The (11-20) surface plane of AgCuAl2 intermetallic (R3m, rhombohedral) (5.8 Å thick) was studied in r2SCAN, where its density of states N(E) averaged over approximately E_F ± 0.2 eV equals 0.351 states/eV per atom.
The (010) surface of CaSn (Cmcm) (16.9 Å film) was studied in LDA, where its surface energy per unit area equals 0.5 J m⁻².
Cl substituting for Se (site 1 of 4) in SiSe2 (P21/c) (3.12% Cl) was studied in PBE+D3(BJ), where its total magnetic moment per cell equals 1.001 μB and its maximum atom-resolved spin moment equals 0.227 μB.
The (100) surface plane of niobium tungsten oxide (NbWO4) (Cmmm, orthorhombic) (7.0 Å thick) was studied in r2SCAN, where its calculated E_g equals 0.0 eV.
The (11-20) surface plane of w-BN (10.2 Å thick) was studied in HSEsol, where its calculated smallest direct gap equals 5.688 eV. Measurements on BN (hexagonal (layered), P63/mmc) find a smallest direct gap of 6.42 eV (film, 300 K, photocurrent excitation spectroscopy).
orthorhombic LaScO3 was studied in HSE03, where its calculated largest E_g near the Fermi energy equals 5.616 eV and its calculated energy of the lowest unoccupied state relative to the highest occupied state equals 5.616 eV. When LaScO3 (Pnma) is measured, the band gap is 6.0 eV (onset of optical conductivity).
A (111) film of TiCo3 (about 8 Å thick) was studied in r2SCAN (remark: doubtful), where its density of states N(E) averaged over approximately E_F ± 0.2 eV equals 0.825 states/eV per atom, its spin polarization near E_F equals -73.70 % and its maximum atom-resolved spin moment equals 1.550 μB.
Within PBEsol, a neutral nitrogen vacancy (next to 3 Hf and 3 Ti) in Ti2HfCN2 (P3m1, trigonal) (supercell of 24 atoms) is found to have a density of states N(E) averaged over approximately E_F ± 0.4 eV of 0.351 states/eV per atom.
Within PBEsol+D3, a sheet of GeS2 (P42/nmc) (4 layers) (remark: doubtful) is found to have a m_h* (harmonic average over directions) of 0.675 m_0.
The (101) surface plane of rutile GeO2 (9.7 Å thick) was studied in HSE06@PBE, where its calculated E_g equals 3.3 eV. Experimentally, bulk GeO2 (rutile, P42/mnm) has a band gap of 4.68 eV.
The (001) surface of rock-salt CaSe (Fm-3m) (5.9 Å film) was studied in PBEsol, where its CBM depth below vacuum equals 2.6 eV. In experiments on CaSe (Fm-3m), the electron affinity is 2.32 eV (temperature dependence of conductivity and thermionic emission).
Within PBEsol, an isolated sheet of HfSn3S4Se4 is found to have an ionization energy of 6.2 eV.
Within r2SCAN+rVV10, the (010) surface of Sc2S3 (C2/m) (21.9 Å film) is found to have a CBM depth below vacuum of 4.3 eV.
Within r2SCAN+D3(BJ), an isolated sheet of copper selenide (CuSe) (P4/nmm, tetragonal) (1 ML) is found to have a mean nearest-neighbor separation of 2.418 angstrom, a vertical distance between the top and bottom atoms of 3.166 angstrom and a lattice parameter a of 3.655 angstrom.
The (11-20) surface plane of CdBeSeTe (P3m1, trigonal) (12.5 Å thick) was studied in PET-OMAD-S (machine-learned potential), where its surface energy per unit area equals 0.3 J m⁻².
Within r2SCAN+rVV10, Ge4S2SeTe (Pm) is found to have an average distance from S to its 3 nearest neighbors of 2.454 angstrom.